First-principles data

Task: estimate the Boltzmann equation in PET-MAD, on a structure that the potential relaxed and DFT didn't result for GaAl2AsSe3 (Pmm2) (temperature: 300).
Answer: mean phonon thermal conductivity κ<sub>ph</sub> at room temperature from the Peierls-Boltzmann equation with a learned interatomic potential 11.06 W/(m·K), BTE-calculated κ<sub>latt</sub> in the direction of easiest heat flow at room temperature (ML interatomic potential) 16.60 W/(m·K), lowest principal lattice thermal conductivity (LTC) at room temperature from a phonon BTE calculation with a machine learning potential (MLP) 7.96 W/(m·K), κ<sub>L</sub>,max/κ<sub>L</sub>,min at room temperature (MLIP, BTE) 2.09, average isotopically pure lattice thermal conductivity at room temperature (BTE, machine-learning potential) 11.55 W/(m·K) and mode-averaged relative phonon linewidth ⟨Γ/ω⟩ (MLFF + BTE, 300 K) 0.82 %

Task: estimate the r2SCAN meta-GGA result for Au (I-43d, cubic).
Answer: V/N 17.8 A^3/atom
Measurements on Au (Fm-3m) find a volume of 16.96 Å³/atom (diffraction).

Q: What does r2SCAN meta-GGA give for MgSc<sub>3</sub>N<sub>4</sub> (Pm-3m, cubic)?
A: The net spin moment is 0.08 μ_B/atom.

Q: What does HSE06 hybrid DFT give for Sc<sub>3</sub>InO<sub>6</sub> (R3, rhombohedral)?
A: The calculated bandgap is 5.66 eV.